Computed values

| formula | symmetry | case | experiment | method | mean atomic volume [Å^3/atom] |
|---|---|---|---|---|---|
| barium zirconium hafnium oxide (Ba₂ZrHfO₆) | P4/mmm | under 10 GPa | - | DFT-PBE | 14.2 |
| Ca₂OF₂ | Cmmm | under 1.5 GPa | - | PET-OMat-S (machine-learned potential) | 14.7 |
| hafnium zirconium nitride (Hf₅ZrN₆) | P2/m | (001) plane strained biaxially by +1% | - | DFT-r2SCAN | 11.7 |
| Fe3AlH | Pm-3m | - | - | PET-OMat-S (machine-learned potential) | 10.0 |
| LaAu₃SiAl | P2/m | - | - | PET-OMat-S (machine-learned potential) | 19.9 |
| nickeline (nickel arsenide) | - | (0001) plane strained biaxially by -3% | unstrained NiAs (P63/mmc): volume = 14.07 Å³/atom (diffraction) | MACE-MPA-0 (machine-learned potential) | 14.1 |
| scandium silver titanium nitride (Sc₂AgTiN₄) | P6̄m2 | - | - | DFT-PBEsol | 12.7 |
| copper tin tungsten oxide (Cu₂SnWO₆) | R3̄ | - | - | DFT-PBEsol | 10.9 |
| Co-Ag-Cu compound CoAgCu₂ | Pmm2 | [001] axis strained uniaxially by -0.8% | - | AM05 | 12.5 |
| AlSb | F-43m | - | volume = 28.86 Å³/atom (diffraction) | PBE+D3(BJ) | 29.0 |
| zinc blende SnGe | - | - | - | RPBE | 31.1 |
| ScAlO₃ (scandium aluminate) | R3c | (0001) plane strained biaxially by +1% | unstrained ScAlO3 (Pnma): volume = 9.30 Å³/atom (diffraction) | MACE-MPA-0 (machine-learned potential) | 10.1 |
| gold gallium sulfide (AuGaS₂) | C2/m | - | - | PET-MAD-S 1.6 (machine-learned potential) | 18.2 |
| lead tin selenide (PbSn₄Se₅) | I4/mmm | - | - | PET-OMAD-S (machine-learned potential) | 26.7 |
| HfPd6Ge3Si3 | P-6m2 | - | - | DFT-PBEsol | 15.4 |
| Li6PAs | P-6m2 | +3% biaxial strain in the (10-10) plane | - | PET-MAD-S 1.6 (machine-learned potential) | 16.1 |